Computed values

neighborite (sodium magnesium fluoride) / HSE06 hybrid DFT / theoretical lowest direct bandgap 9.41 eV
Li2SrP2 (I4/mmm) / LAK / theoretical lowest direct bandgap 1.36 eV / theoretical SOC-corrected band gap 0.63 eV
chalcopyrite CuGaS2 (I-42d) / HSE06 hybrid DFT / theoretical lowest direct bandgap 2.14 eV [lab value: band gap 2.4 eV (chalcopyrite, direct)]
calcium carbide-III / HSE06 hybrid DFT / theoretical lowest direct bandgap 4.11 eV
BaGe7P12 (R-3) / HSE06 hybrid DFT / theoretical lowest direct bandgap 1.74 eV
AgBi5S8 (F-43m) / HSE06 hybrid DFT / theoretical lowest direct bandgap 2.22 eV / ρ_calc 5.98 g/cm^3
Ge2SeS (Pmc2_1) / HSE06 hybrid DFT / theoretical lowest direct bandgap 1.70 eV / theoretical SOC-corrected band gap 1.37 eV [lab value: Ge2SeS (alloy, Pnma): smallest direct gap 1.38 eV (polarised absorption and photoreflectance), band gap 1.38 eV (polarised absorption and photoreflectance)]
ilmenite-type ZnTiO3 (R-3) / r2SCAN meta-GGA / theoretical lowest direct bandgap 3.50 eV [lab value: band gap 3.06 eV]
Zn2In2O5 (R3m) / HSE06 hybrid DFT / theoretical lowest direct bandgap 2.46 eV / theoretical SOC-corrected band gap 2.45 eV [lab value: Zn2In2O5 (phase not stated): band gap 2.9 eV (3.6e+20 carriers per cm³)]
K2Ni3F8 (C2/m) / r2SCAN meta-GGA / theoretical lowest direct bandgap 3.09 eV
silver hexafluorophosphate (AgPF6) (Fm-3m) / HSE06 hybrid DFT / theoretical lowest direct bandgap 5.42 eV
Cu2GeTeS2 (Imm2) / HSE06 hybrid DFT / theoretical lowest direct bandgap 1.23 eV / theoretical SOC-corrected band gap 1.00 eV